Task: estimate the DD-RSH-CAM result for the Li_Sr defect in hexagonal Sr3SbBO3 in P63/mmc, no. 194 (4f site at (1/3, 2/3, 0.61)) (remark: further charges may be stable).
Answer: transition level ε(-1/0) measured from the VBM 0.98 eV and transition level ε(-1/0) measured down from the CBM 2.53 eV

Q: What does HSE06 give for the In_As defect in wurtzite InAs in P63mc, no. 186?
A: The transition level ε(0/+1) measured from the VBM is 0.30 eV and the transition level ε(0/+1) measured down from the CBM is 0.17 eV.

Task: estimate the r²SCAN+rVV10 with HSE06 band edges result for the Cs2P3(001) [Fmmm]/Bi2Se3O10(110) [C2/c] interface (remark: this method missed its lab check).
Answer: conduction band offset of the film with respect to the substrate -0.11 eV

Q: What does r²SCAN give for AlTa7N8 in Fm-3m?
A: The first (lowest) plasmon energy is 16.08 eV.

Q: What does r²SCAN+rVV10 with HSE06 band edges give for Fm-3m PbS(100) on R-3m RbLaSe2(10-11) (remark: this method missed its lab check)?
A: The conduction band offset of the film with respect to the substrate is -1.54 eV.

Q: What does GW (G0W0@r²SCAN) give for BaTi2O5 in C2/m?
A: The calculated minimum direct energy gap is 4.05 eV, the calculated energy gap including spin-orbit interaction is 3.47 eV and the calculated SOC-corrected minimum direct gap is 4.05 eV.
When BaTi2O5 (C2) is measured, the band gap is 3.4 eV (single crystal, optical absorption edge).

Q: What does r²SCAN + SOC give for orthorhombic MoBr2Cl in Pmmn, no. 59?
A: The Mo orbital magnetic moment (spin quantization axis along b) is -0.020 μ_B and the Mo orbital moment for magnetization along the c axis is -0.025 μ_B.

Q: What does r²SCAN + SOC give for YFe5B2 in Immm?
A: The Y orbital magnetic moment (spin quantization axis along b) is -0.008 μ_B, the B orbital magnetic moment (spin quantization axis along b) is -0.002 μ_B, the Y orbital moment for magnetization along the c axis is -0.010 μ_B and the B orbital moment for magnetization along the c axis is -0.003 μ_B.

Q: What does G0W0@r²SCAN give for tetragonal Sm2Ti2O5S2 in I4/mmm, no. 139 (structure relaxed at the r²SCAN level) (remark: 4f levels left out)?
A: The calculated minimum direct energy gap is 2.36 eV.
When it is measured, the band gap is 2.13 eV.

Task: estimate the r²SCAN + SOC result for MnFeSi in P3m1.
Answer: magnetic anisotropy constant K -0.18 MJ/m³ and magnetic anisotropy ΔE -0.024 meV per magnetic atom

Task: estimate the HSE06 + SOC result for monoclinic SiTe2 in P21/c, no. 14.
Answer: Seebeck coefficient α without doping (second most conductive axis, T = 900 K) -42 μV K⁻¹ and Seebeck coeff. (intrinsic, 3rd most conductive direction, 600 K) -36 μV K⁻¹

Task: estimate the HSE06 result for the O_As defect in tetragonal MgZnSn2As4 in I-4, no. 82 (remark: further charges may be stable).
Answer: transition level ε(-1/+1) measured from the VBM 0.69 eV and transition level ε(-1/+1) measured down from the CBM 0.29 eV